First-principles data

Q: What does PET-OMat-S (machine-learned potential) give for tetragonal CrNi4Au3 [#139] (remark: without LO-TO splitting)?
A: The highest optical phonon frequency at Γ is 228 cm^-1.

Task: estimate the HISS result for tetragonal VMnAl2 [#123] (biaxially strained by -3% in the (001) plane).
Answer: calculated bandgap 0.00 eV

Q: What does r²SCAN+SOC give for trigonal KCdCrBr6 [#149]?
A: The largest atomic spin magnetic moment is 3.010 μB and the maximum absolute local orbital moment is 0.013 μB.

Task: estimate the r²SCAN result for monoclinic Zr2HfPdSi4 [#6] (under uniaxial strain of +3.6% in the [100] direction).
Answer: volume per atom 17.2 Å^3/atom

Q: What does r²SCAN give for orthorhombic ordered InTe0.5Se0.5 [#69] (biaxially strained by -0.75% in the (010) plane)?
A: The strain energy per atom is 0.674 meV atom⁻¹ and the average in-plane stress (tensile positive) is -0.452 GPa.

Q: What does r²SCAN+rVV10 give for Os4Pd5 [I4/mmm]?
A: The density of electronic states g(E) within roughly 0.2 eV on either side of the Fermi level is 1.041 states/eV per atom.

Q: What does HSE06+BSE give for trigonal MgSb2O6 [#162]?
A: The refractive index at 589 nm including excitonic effects is 1.916.
Experimentally, MgSb2O6 (bystromite, P42/mnm) has a refractive index of 1.885 (at 589 nm).

Q: What does PBEsol+DMFT give for tetragonal Mn2CrSe4 [#111] (fixed Cu2CrSe4 cell)?
A: The maximum long-time d-shell magnetic moment in the paramagnetic phase is 3.308 μB and the largest unscreened (instantaneous) d-shell local moment is 3.545 μB.

Q: What does PBEsol give for tetragonal IrPt [#141]?
A: The density of electronic states g(E) within roughly 0.2 eV on either side of the Fermi level is 1.145 states/eV per atom, the avg. Fermi velocity vF is 4.481 10⁵ m/s, the Voigt–Reuss–Hill shear modulus is 154.8 GPa, the Hill Young's modulus EH is 402.8 GPa, the elastic modulus C11 is 501.8 GPa and the elastic modulus C12 is 258.9 GPa.

Task: estimate the PET-OMat-S (machine-learned potential) result for rhombohedral PbSrPBr [#160].
Answer: Voigt–Reuss–Hill shear modulus 12.20 GPa, Hill Young's modulus EH 30.34 GPa, elastic modulus C11 54.40 GPa, elastic modulus C12 15.36 GPa, elastic modulus C13 8.00 GPa and elastic modulus C33 23.44 GPa

Task: estimate the HSE06 result for monoclinic HfZr2VN4 [#5].
Answer: net magnetic moment μ 0.28 Bohr magnetons per atom

Task: estimate the PBE0 result for trirutile CoTa2O6.
Answer: calculated bandgap 4.71 eV
Measurements on CoTa2O6 (P42/mnm) find a band gap of 3.22 eV (trirutile, powder, UV-Vis diffuse reflectance).

Q: What does PBEsol give for tetragonal NaLiBeGeSe4 [#82] (under uniaxial strain of +0.5% in the [001] direction)?
A: The volume per atom is 22.7 Å^3/atom.

Task: estimate the rMS-RPBEl result for trigonal SnRe2S5Te [#156] (remark: doubtful: it includes the strain energy of another functional's geometry).
Answer: ΔHf 0.05 eV atom⁻¹

Task: estimate the rev-vdW-DF2 result for TaMo2S5Te [P3m1].
Answer: compression modulus 55 GPa

Q: What does r²SCAN give for tetragonal Sc2ZrPd [#123] (biaxially strained by -0.5% in the (001) plane)?
A: The volume per atom is 20.7 Å^3/atom.

Q: What does TASK give for orthorhombic ordered Ba0.25Sr0.75O2 [#25] (+1.12% shear deformation between [001] and [100])?
A: The median energy of optical excitations is 11.73 eV.

Q: What does r²SCAN+D3(BJ) give for orthorhombic CuSnO2 [#74] (remark: not the ground state)?
A: The ΔHf is -0.94 eV atom⁻¹.

Q: What does vdW-DF-C09 give for orthorhombic Pb3CdS4 [#74]?
A: The CBM effective mass is 0.26 m_0.

Q: What does r²SCAN+D3(BJ) give for orthorhombic ReWMo2Se8 [#44]?
A: The D_calc is 8.083 g cm⁻³, the average nearest-neighbour interatomic distance is 2.516 angstrom, the lattice parameter along the a axis is 3.286 angstrom, the unit-cell edge length b is 26.06 angstrom, the c is 5.728 angstrom and the mean distance d_avg of the 6 nearest atoms from the Re site is 2.516 angstrom.

Task: estimate the r²SCAN result for trigonal Ta2Cr3C2N3 [#156] (-2.25% biaxial strain parallel to (0001), zero out-of-plane strain).
Answer: average nearest-neighbour interatomic distance 2.052 angstrom, shortest bond length from Ta to its first coordination sphere 2.186 angstrom and d_max from Ta to its first coordination shell 2.223 angstrom

Q: What does LDA give for perovskite MgGeO3 [#62]?
A: The CBM effective mass is 0.40 m_0.

Task: estimate the HSE06 result for NaGaTe2 [P-4m2] (on the lattice of AgGaTe2).
Answer: reflectance at 589 nm 21.69 %, index of refraction at 589 nm 2.728, imaginary refractive index (589 nm) 0.190, index of refraction at 193 nm 2.559 and imaginary refractive index (193 nm) 1.983

Q: What does EAM (force field) give for monoclinic Co5Pd2 [#12]?
A: The volume per atom is 12.4 Å^3/atom.